Calculated properties

formula  symmetry  system  lab value  functional  remark  result
Sr2PbTiO6  I4/m  -  -  rSCAN  -  theoretical smallest direct gap 2.119 eV
RbScTi2O6  I-42m  at a pressure of 2.5 GPa  -  GLLB-SC  -  theoretical smallest direct gap 3.956 eV
YSc2Al3N6  Amm2  -  -  PET-OMAD-S+D3(BJ) (machine-learned potential)  without LO-TO splitting  highest zone-center phonon 726 cm-1
CuTeMoO6  -  two-dimensional (2D) nanosheet  -  r²SCAN  -  magnetic moment 0.11 μB/atom
PdCdSi  Fmmm  at a pressure of 1.5 GPa  -  PBEsol  -  density of states within about 0.2 eV of the Fermi level 0.331 states/eV per atom
K3HI2  P4/mmm  fixed Rb3HI2 cell  -  PET-OMat-S+D3(BJ) (machine-learned potential)  -  lowest optical phonon at the zone centre (negative if imaginary) -102.0 cm⁻¹
hexagonal ZnSe  -  -  band gap 2.8 eV (wurtzite, 300 K, direct)  LDA  -  theoretical band gap 0.92 eV
wurtzite HgTe  -  (11-20) plane strained biaxially by -1.2%  unstrained HgTe (F-43m): volume 33.50 Å³/atom (diffraction)  Stillinger-Weber (force field)  -  volume 33.3 Å³/atom
MnZrO3  R-3  -  -  HSE03  -  theoretical smallest direct gap 4.330 eV; largest spin moment on one atom 4.561 μB
GaAlN2  R-3m  (0001) plane strained biaxially by +1%  -  PBEsol  -  strain normal to the (0001) plane -0.259 %
Be2YN2Cl  P-6m2  (0001) plane strained biaxially by +0.8%  -  GW (G0W0 from PBE)  -  theoretical band gap 2.63 eV
PF5  I4/m  -  -  HSE06@PBE  -  theoretical band gap 8.56 eV